Calculated properties

compound, space group, case, experimental value, theory, remark, enthalpy of formation [eV per atom]
GaAl5N6, P31m, -, -, PET-OMAD-S (machine-learned potential), -, -1.35
TiVO4, Cmmm, -, -, BLYP, doubtful: it includes the strain energy of another functional's geometry, -2.86
ordered In0.25Ga0.75As, Cm, -, -, PET-MAD-S 1.6 (machine-learned potential), -, -0.40
bismuth selenoiodide, Pnma, -, "formation enthalpy -103 kJ/mol (at 298 K, by electromotive force measurements)", GGA-PBEsol, -, -0.52
ZrPtS2Se2, Pm, "two-dimensional (2D) nanosheet, number of layers: 1", -, LDA, doubtful: it includes the strain energy of another functional's geometry, -0.89
lautite (CuAsS), -, -, "formation enthalpy -64.3 kJ/mol (at 298 K, by electromotive force measurements)", LDA, -, -0.24
sodium bismuth sulfide, R-3m, -, -, GGA-PBEsol, -, -0.77
InGaNSb, R3m, -, -, GGA-PBE, doubtful: it includes the strain energy of another functional's geometry, 0.10
Zn3PbSn2As5P, I212121, -, -, GGA-PBEsol, doubtful: it includes the strain energy of another functional's geometry, -0.05
BiSbP2O8, Pm, -, -, GGA-PBEsol, -, -1.97
Ba2ZrTiO6, Fm-3m, -, -, r²SCAN, -, -3.56
Ag4Li3Zn, Im-3m, -, -, PBE+D3(BJ), doubtful: it includes the strain energy of another functional's geometry, -0.23